DFT results

hexagonal La$_{2}$O$_{3}$ (space group P$\bar{3}$m1), ε$_{biax}$ = +3% in the (0001) plane by PBEsol => volume 16.2 Å³ per atom; vs experiment: unstrained La2O3 (Ia-3): volume 18.62 Å³/atom (diffraction)
CrTaO$_{4}$ (space group Cmmm), ε$_{biax}$ = -3% in the (001) plane, all other strains zero by MACE-MPA-0 (machine-learned potential) (remark: without LO-TO splitting) => highest phonon wavenumber at q = 0 (without LO–TO splitting) 882 cm⁻¹
Zr5C3Si2 (space group R-3m), at 6 GPa by PBE (remark: doubtful: the average over energy may be far from the value at the Fermi level itself, and can even change the other way) => density of states within about 0.2 eV of the Fermi energy 0.277 states/eV per atom
ScFe$_{5}$ (space group P6/mmm), external pressure of 2 GPa by SevenNet-l3i5 (machine-learned potential) => volume 13.1 Å³ per atom
hcp Rh (space group P63/mmc) by PBEsol => minimum optical phonon frequency ω$_{min}$ at the Γ point (imaginary modes negative) 159.4 cm⁻¹
ordered Si$_{0.5}$Ge$_{0.5}$ (space group Pmm2), ε$_{biax}$ = +3% in the (001) plane, all other strains zero by LDA (remark: doubtful: the gap is so narrow that the bands may be inverted) => harmonic mean of the directional hole effective masses 0.162 mₑ
GeIn$_{3}$SbSe$_{7}$ (space group P3m1), ε$_{biax}$ = -1.5% in the (0001) plane by rVV10 => out-of-plane strain normal to (0001) 1.628 %
ordered Si$_{0.5}$Ge$_{0.25}$Sn$_{0.25}$ (space group P$\bar{4}$m2) by PBEsol (remark: doubtful: the gap is so narrow that the bands may be crossed or inverted) => computed E$_{g}$^dir 0.168 eV
RbCuMnS$_{2}$ (space group I$\bar{4}$m2), ε$_{biax}$ = -4.5% in the (001) plane, all other strains zero by PBE => mean NN distance 2.588 Å, shortest S–X distance (X in the first shell) 2.392 Å, longest S bond length in the first coordination shell 2.392 Å
V$_{2}$STe$_{2}$ (space group P$\bar{6}$m2), ferromagnetic by HSE06 => computed E$_{g}$ 0.00 eV
Ca (space group P6$_{3}$/mmc) by PBEsol => minimum optical phonon frequency ω$_{min}$ at the Γ point (imaginary modes negative) 44.63 cm⁻¹
In$_{2}$GaAlAs$_{3}$P (space group Cm), ε$_{biax}$ = +2.4% in the (001) plane by PBEsol => volume 25.3 Å³ per atom
WMoSTe$_{3}$ (space group P3m1), -1% axial strain in the [11$\bar{2}$0] direction by rev-vdW-DF2 => volume 23.1 Å³ per atom
AgLi3H8N4 (space group I-4), -3% biaxial strain in the (001) plane by AM05 => volume 8.2 Å³ per atom
NbTi$_{2}$VSi$_{4}$ (space group Pmm2) by LDA => computed E$_{g}$ 0.00 eV
Ga$_{7}$AlP$_{6}$Sb$_{2}$ (space group Pm), ε$_{biax}$ = -3% in the (001) plane, all other strains zero by PBEsol => mean NN distance 2.343 Å, shortest Al–X distance (X in the first shell) 2.286 Å, longest Al bond length in the first coordination shell 2.528 Å
MoS$_{2}$ (space group P2$_{1}$/m) by rev-vdW-DF2 => density of states within about 0.4 eV of the Fermi energy 0.326 states/eV per atom
V₂SSeTe₂ (space group P3m1, no. 156) by PBE+D3(BJ) => density of states within about 0.2 eV of the Fermi energy 0.716 states/eV per atom, spin polarization near the Fermi level -35.15 %, maximum local spin moment 0.843 μ_B
Rb$_{4}$PtPdF$_{12}$ (space group R$\bar{3}$m) by PBE => ΔE$_{f}$ -2.15 eV per atom
ordered Cs$_{0.25}$K$_{0.75}$Cl (space group Pm$\bar{3}$m) by CHGNet 0.3.0 (machine-learned potential) => minimum optical phonon frequency ω$_{min}$ at the Γ point (imaginary modes negative) 29.58 cm⁻¹
wurtzite CdSe by PBEsol => computed E$_{g}$^dir 0.527 eV; vs experiment: band gap 1.75 eV (wurtzite, 298 K)
Ga7AlAs6Sb2 (space group Pm) by MACE-MPA-0 (machine-learned potential) => volume 25.2 Å³ per atom
Sr$_{2}$TiSnO$_{6}$ (space group Fm$\bar{3}$m) by MACE-MPA-0 (machine-learned potential) => polycrystalline longitudinal elastic wave velocity v$_{l}$ 7.031 km/s, transverse acoustic velocity v$_{T}$ in polycrystalline form 4.063 km/s, θ$_{D}$ from elastic constants 571.1 K
Fe2CoMnNi4 (space group Pmmm) by optB88-vdW => density of states within about 0.2 eV of the Fermi energy 0.908 states/eV per atom, spin polarization near the Fermi level -38.74 %, maximum local spin moment 3.093 μ_B
TiO$_{2}$ (space group Fm$\bar{3}$m), constrained to the ZrO$_{2}$ lattice by SCAN => harmonic mean of the directional hole effective masses 0.585 mₑ; vs experiment: unstrained TiO2 (anatase, I41/amd): hole mass 0.8 m_e (298 K)
Ta$_{2}$Nb$_{2}$CN$_{3}$ (space group P$\bar{6}$m2) by SevenNet-l3i5 (machine-learned potential) => ΔE$_{f}$ -0.75 eV per atom
S (space group P3$_{1}$21) by r²SCAN+rVV10 => volume 24.7 Å³ per atom; vs experiment: S (Fddd): volume 25.32 Å³/atom (diffraction)
ScCu$_{2}$InO$_{4}$ (space group P$\bar{3}$m1) by SevenNet-l3i5 (machine-learned potential) (remark: without LO-TO splitting) => highest phonon wavenumber at q = 0 (without LO–TO splitting) 715 cm⁻¹
YBO$_{3}$ (space group R$\bar{3}$c) by PBE (remark: doubtful) => harmonic mean of the directional hole effective masses 1.442 mₑ
Ba$_{2}$HfZrO$_{6}$ (space group P4/mmm) by PBEsol+U => B$_{0}$ 166 GPa
KInTe$_{2}$ (space group I4/mcm) by PET-OMat-S (machine-learned potential) => ΔE$_{f}$ -0.72 eV per atom
WTiS2Se2 (space group P3m1) by PBE+D3(BJ) => density of states within about 0.4 eV of the Fermi energy 0.302 states/eV per atom